First-principles data

YBi₂O₄Cl (space group P4/mmm); DFT (PBE); lattice constant a: 3.895 angstrom; c: 9.084 angstrom [lab value: a = 3.85, c = 8.884 Å (synchrotron powder XRD)]
LuAuSn (space group F-43m); r²SCAN+rVV10; atomic volume: 23.7 A^3/atom [lab value: volume 23.58 Å³/atom (diffraction)]
Ti₃Co₃SiGe₂ (space group P-6); r²SCAN+rVV10; electronic DOS in a window of about ±0.4 eV centered on the Fermi energy: 0.616 states/eV per atom; spin polarisation near the Fermi level: 3.42 %; highest spin magnetic moment among all atomic sites: 0.676 μB
Ga₃PSb₂ (space group P3m1); DFT (PBEsol); electronic DOS in a window of about ±0.4 eV centered on the Fermi energy: 0.063 states/eV per atom
rhombohedral Bi₂Se₃, 2D sheet, layer number N = 1; r²SCAN+D3(BJ); conduction band minimum below the vacuum level: 4.93 eV
Bi2Sb2S3Te2Se (space group Cm); PBE+D3(BJ) (remark: doubtful); harmonic mean of the directional hole effective masses: 0.418 m_e
CdI2-type MgCl₂, 2D sheet, layer count 3; PBE+D3(BJ); calculated smallest valence-to-conduction band gap at the same k-point: 5.816 eV [lab value: bulk MgCl2 (R-3m): band gap 7.5 eV (estimated from Cl K X-ray emission and absorption spectra)]
scandium niobium silicide (ScNbSi₄) (space group I4/mmm), neutral vacancy on the Sc sublattice, 24-atom simulation cell, with respect to the elemental phases; PET-OMat-S (machine-learned potential); formation energy E_f: 3.09 eV
indium gallium zinc oxide (InGaZnO₄) (space group R3m), neutral In antisite on the Zn site, 28-atom supercell; DFT (PBEsol); mean radial displacement of the defect's first coordination shell (positive outward): 0.085 angstrom; largest host-atom relaxation distance: 0.113 angstrom
TiSiO₄ (space group Cmmm), (010) facet, 9.5 Å thick; DFT (PBE); valence band maximum below the vacuum level: 7.35 eV
GeSiN2O (space group P21), (001) surface, 14.4 Å film; MACE-MPA-0 (machine-learned potential); surface energy γ: 1.41 J m⁻²
TlBS₃ (space group P2₁/c); DFT (PBEsol); calculated width of the largest electronic gap close to E_F: 1.488 eV; calculated HOMO-LUMO gap: 1.488 eV
MoSeTe (space group Cm), 2D sheet, layer count 2; rev-vdW-DF2; average nearest-neighbor distance ⟨d_NN⟩: 2.606 angstrom; separation of the outermost nuclei along the surface normal: 10.35 angstrom; average interlayer spacing: 6.721 angstrom
WSn₂ intermetallic (space group P6₂22); vdW-DF-cx (remark: doubtful: it includes the strain energy of another functional's geometry); formation energy: 0.52 eV atom⁻¹
MgHg₂S₂Se (space group P3m1), (11-20) facet, 6.4 Å thick; DFT (PBE); average nearest-neighbor distance ⟨d_NN⟩: 2.494 angstrom; separation of the film's two opposite outermost atomic planes: 4.535 angstrom; smallest interatomic separation: 2.397 angstrom
tin platinum sulfide (SnPtS₄) (space group P2/m), 2D sheet, layer count 2; PBE+D3(BJ); valence band maximum below the vacuum level: 6.08 eV
magnesium zinc oxide (MgZnO₂) (space group P3m1), (11-20) facet, 9.9 Å thick; PBEsol+D3; valence band maximum below the vacuum level: 5.55 eV
AuCu3-type ScIn₃, neutral vacancy on the In sublattice, 32-atom supercell; DFT (PBEsol); mean radial displacement of the defect's first coordination shell (positive outward): -0.061 angstrom; largest host-atom relaxation distance: 0.136 angstrom
HfZr₂CN₂ (space group P-3m1), neutral N antisite on the C site, 24-atom simulation cell, with respect to the elemental phases; rev-vdW-DF2 (remark: doubtful: it includes the strain energy of another functional's geometry); formation energy E_f: -1.95 eV
Hf₂ZrNi₃Al₃ intermetallic (space group Amm2); DFT (PBEsol); electronic DOS in a window of about ±0.4 eV centered on the Fermi energy: 0.509 states/eV per atom; ΔH_mix relative to ZrNiAl (P-62m) and HfNiAl (P-62m): 0.215 meV/atom
CsCl-type CsBr (space group Pm-3m), Se-on-Br substitution, 1 in every 16 substituted; DFT-LDA; calculated width of the largest electronic gap close to E_F: 3.499 eV; calculated HOMO-LUMO gap: 0.000 eV [lab value: undoped CsBr (Pm-3m): band gap 7.18 eV]
Sn₄TeSe₃ (space group Pm-3m); DFT (PBE) (remark: doubtful: the cell and its end members may not have kept one structure); ΔH_mix relative to SnTe (Fm-3m) and SnSe (Fm-3m): 23.69 meV/atom
Ga₂AlPAs₂ (space group C2); DFT (PBEsol); formation energy: -0.38 eV atom⁻¹
Hg2Zn3S4Se (space group R3m); DFT (PBEsol); lattice constant a: 3.958 angstrom; c: 49.01 angstrom; D_calc: 6.030 g/cc; average nearest-neighbor distance ⟨d_NN⟩: 2.367 angstrom; smallest interatomic separation: 2.296 angstrom